Simulation summary

At the r2SCAN+rVV10 level, Na6Ba2SrTe6 (P-3m1) shows an enthalpy of formation of -1.49 eV per atom. At the r²SCAN level, ordered Cs0.5Rb0.5BaHfTaO6 (Pmma) shows a V/N of 15.3 Å³ per atom. At the r²SCAN level, BaHf6Ta2Sb4S24 (C2/m) shows an enthalpy of formation of -1.28 eV per atom. According to DD-r2SCANH with spin-orbit coupling, K2BiTeS (P-1) has a bandgap difference (lowest direct − fundamental, DD-r2SCANH) of 0.03 eV. At the r2SCAN+rVV10 level, CsRbGdLuO4 (P2/m) shows a net spin moment of 0.00 μ_B/atom. According to HSE06, Gd3ZrO5N (Cmc2_1) has a maximum local magnetic moment of 6.87 μB, a saturation magnetisation μ_0M_s of 0.00 T and a magnetic energy difference ΔE = E_other − E_FM (lowest-energy other order) of -3 meV per magnetic atom. At the r²SCAN level, a (112) slab of ZrCoGaAl4 (P4/mmm) (no spin) shows a workfunction of 4.58 eV. At the r2SCAN+U level, a (001) slab of Cu2NiTiO4 (P2/c) (on: cation) shows an E_ads(CO) on a metal or metalloid ion of -0.36 eV, an E_ads(H2O) on a metal or metalloid ion of -0.89 eV and an E_ads(CO) − E_ads(H2O) on a metal or metalloid ion of 0.53 eV. According to HSE06, SrLaPrCo2ThO8 (P4mm) has an enthalpy of formation of -2.88 eV per atom. At the HSE06, as a correction to r2SCAN+rVV10 level, a (010) slab of PtBr2F2 (Pmna) shows a HSE06 ionization potential of 8.24 eV and a depth of the HSE06 conduction band minimum below the vacuum level of 6.59 eV. At the r²SCAN level, La2O (P4/mmm) shows a ρ_calc of 7.05 g/cm^3, an energy above the lowest-energy combination of other phases of 40 meV/atom, a cohesive energy of the solid of 5.57 eV per atom and an electronic DOS g(E_F) of 0.99 per eV per atom. At the PBEsol level, CaPt8Zn23 (P4/mmm) shows a computed electronic band gap of 0.00 eV. According to r2SCANh, Ni16CoSi7O32 (Cm) has a r2SCANh band gap of 1.92 eV. According to an optimally tuned hybrid (PBE-based), Cs2VSbSeS4 (Pnma) has a tuned fraction of short-range exact exchange of 34.3 % and a spatial spread of the Wannier orbital on which the hybrid functional is tuned of 2.78 Å². According to r²SCAN, C16 Zr2Ni (I4/mcm) has a V/N of 18.3 Å³ per atom. In experiments on Zr2Ni (I4/mcm), the volume is 18.47 Å³/atom (diffraction). According to HSE06, SiB2S (I-42d) has a computed electronic band gap of 1.91 eV. According to r²SCAN, a (031) slab of Ca3Au (Pnma) has a workfunction of 2.95 eV. At the r²SCAN level, Nb7Ru6B8 (P6/m) shows a net spin moment of 0.00 μ_B/atom. At the r²SCAN level, NaHf2Ta2Al13Si (P4/nmm) shows an energy above the lowest-energy combination of other phases of 11 meV/atom and an electronic DOS g(E_F) of 0.16 per eV per atom. According to r²SCAN, SmNbO4 (C2/c) has an enthalpy of formation of -3.44 eV per atom. At the r²SCAN level, Li4CaW3O12 (P2/c) shows a bulk modulus of 81 GPa. According to r²SCAN, a (11-1) slab of ordered Sc0.25Al0.75N (Cm) has a surface energy of 1.91 J/m². According to r²SCAN, zinc metagermanate (R-3) has a ρ_calc of 6.22 g/cm^3 and a cohesive energy of the solid of 4.51 eV per atom. According to r²SCAN, Zr6CN3 (R3) has a ρ_calc of 6.79 g/cm^3, an energy above the lowest-energy combination of other phases of 86 meV/atom, a cohesive energy of the solid of 6.97 eV per atom and an electronic DOS g(E_F) of 0.61 per eV per atom.